## C15 MgZn2
PBE results
lattice constant a: 7.375 Å
density: 5.135 g/cm³
mean distance to the nearest neighbour: 2.757 Å
experiment: MgZn2 (η', distorted Ni2In (B8_2) type, P21/m): density = 4.34 g/cm³ (density from lattice constants, precipitate in Al-Zn-Mg alloy, electron diffraction)

## Ga6Al2TeSe7 (P3m1), at p = 8 GPa
r2SCAN+D3(BJ) results
change in volume: -14.31 %

## PtNi5 (Pmmm), uniaxial strain ε = -3% along [001]
MEAM (force field) results
volume: 11.5 Å³/atom

## SnGeSi10 (Cm)
GFN1-xTB (tight binding) results
remark: doubtful: the gap is so narrow that the bands may be inverted
hole mass (harmonic mean over directions): 0.230 m_e

## RhCo7 (C2/m)
PBEsol results
density of states within about 0.2 eV of the Fermi level: 1.235 states/eV per atom
spin polarisation near the Fermi level: -59.31 %
largest spin moment on one atom: 1.731 μB

## KTaO3 (Pm-3m), uniaxial strain ε = -1.5% along [111]
PBE results
lattice constant a: 4.020 Å
density: 6.854 g/cm³
mean distance to the nearest neighbour: 2.173 Å
shortest distance from O to its first shell of neighbours: 2.010 Å
longest distance from O to its first shell of neighbours: 2.010 Å
mean transverse strain: 0.424 %
experiment: unstrained KTaO3 (Pm-3m): a = 3.984 Å (X-ray powder diffraction); unstrained KTaO3 (cubic perovskite, Pm-3m): density = 7.012 g/cm³

## Ti6ZnSn (P-6m2)
PET-OMAD-S (machine-learned potential) results
elastic constant C44: 68.13 GPa
Poisson's ratio (Hill average): 0.266
longitudinal speed of sound in a polycrystal: 5.859 km/s
transverse speed of sound in a polycrystal: 3.309 km/s
elastic Debye temperature: 429.9 K

## SnCdO2 (P4mm), at the lattice parameters of SnZnO2
SCAN results
computed band gap: 0.56 eV